First-principles data

Calculations on TiVC2 (space group R-3m) (-1% biaxial strain in the (11-20) plane) with GFN1-xTB (tight binding) yield a V/N of 9.0 A^3/atom.
Calculations on tetragonal B2 N1 Sb1 (space group P$\bar{4}$m2, tetragonal) with PBEsol yield a V/N of 11.8 A^3/atom.
Calculations on hexagonal Mo1 S2 Se2 W1 (space group P$\bar{6}$m2, hexagonal) with PBE+D3(BJ) yield a V/N of 18.5 A^3/atom.
With MACE-MPA-0 (machine-learned potential), we obtain for white tin (elemental tin) a V/N of 28.4 A^3/atom. Experiment gives it a volume of 27.05 Å³/atom (diffraction).
With PBEsol, we obtain for ZrSiGe2 (space group P-4m2) a V/N of 24.4 A^3/atom.
Calculations on Sb2FeGaO6 (space group R3) with PBEsol yield a V/N of 12.4 A^3/atom.
Calculations on LaNi2Zn (space group P63/mmc) with PBE yield a V/N of 16.6 A^3/atom.
Calculations on trigonal Al1 B1 N2 (space group P$\bar{3}$m1, trigonal) (at 6 gigapascals) with revPBE+D3(BJ) yield a V/N of 10.2 A^3/atom.
Calculations on LaRh3Ga2 (space group P6/mmm) (-2% biaxial strain in the (0001) plane) with MACE-MPA-0 (machine-learned potential) yield a V/N of 17.5 A^3/atom.
With LDA, we obtain for hexagonal Mg1 Se1 Sn1 Te1 (space group P$\bar{6}$m2, hexagonal) (at 0.5 gigapascals) a V/N of 34.1 A^3/atom.
With PET-OMAD-S (machine-learned potential), we obtain for hexagonal N3 Ta2 Zr1 (space group P$\bar{6}$2m, hexagonal) a V/N of 11.6 A^3/atom.
With revPBE, we obtain for tetragonal F2 Hf1 N2 Ti1 (space group P$\bar{4}$m2, tetragonal) a V/N of 11.1 A^3/atom.
With PBE, we obtain for rhombohedral Ge9 Si1 (space group R3m, rhombohedral) a V/N of 23.6 A^3/atom.
With PBE, we obtain for orthorhombic Hf2 Si4 Ta1 V1 (space group Pmmm, orthorhombic) a V/N of 16.0 A^3/atom.
With SevenNet-l3i5 (machine-learned potential), we obtain for monoclinic Ag2 Nb1 O6 Ta1 (space group C2, monoclinic) a V/N of 16.9 A^3/atom.
Calculations on cubic tellurium (space group Pm$\bar{3}$m, cubic) (at 1.5 gigapascals) with MACE-MPA-0 (machine-learned potential) yield a V/N of 31.5 A^3/atom. As measured, Te (P3221) at ambient pressure has a volume of 33.77 Å³/atom (diffraction).
With MACE-MPA-0 (machine-learned potential), we obtain for cubic Ni1 Si1 V1 (space group F$\bar{4}$3m, cubic) (+3% equibiaxial strain in (111)) a V/N of 14.2 A^3/atom.
Calculations on rhombohedral Ga2 Se1 Te1 (space group R$\bar{3}$m, rhombohedral) (-2% equibiaxial strain in (11$\bar{2}$0)) with PET-OMat-S (machine-learned potential) yield a V/N of 23.3 A^3/atom.
Calculations on tetragonal Ca1 O6 Sr1 Zr2 (space group P4/mmm, tetragonal) (at 15 gigapascals) with PBEsol yield a V/N of 12.9 A^3/atom.
Calculations on rhombohedral C4 Ge1 Nb2 Si3 (space group R3m, rhombohedral) with rev-vdW-DF2 yield a V/N of 13.0 A^3/atom.
With PET-OMAD-S+D3(BJ) (machine-learned potential), we obtain for BiF3 (space group Pnma) a V/N of 13.1 A^3/atom. In the lab, BiF3 (Fm-3m) shows a volume of 12.10 Å³/atom (295 K, diffraction).
With MACE-MPA-0 (machine-learned potential), we obtain for MnO (space group P42/mmc) (remark: not the ground state) a V/N of 13.6 A^3/atom. In experiments on MnO (Fm-3m), the volume is 11.02 Å³/atom (diffraction).
Calculations on orthorhombic Fe1 In1 N1 P1 (space group Pmm2, orthorhombic) (+3% equibiaxial strain in (001)) with PET-OMAD-S (machine-learned potential) yield a V/N of 15.4 A^3/atom.
With PBE, we obtain for orthorhombic Nb1 O4 Zr1 (space group P2$_1$2$_1$2, orthorhombic) a V/N of 12.4 A^3/atom.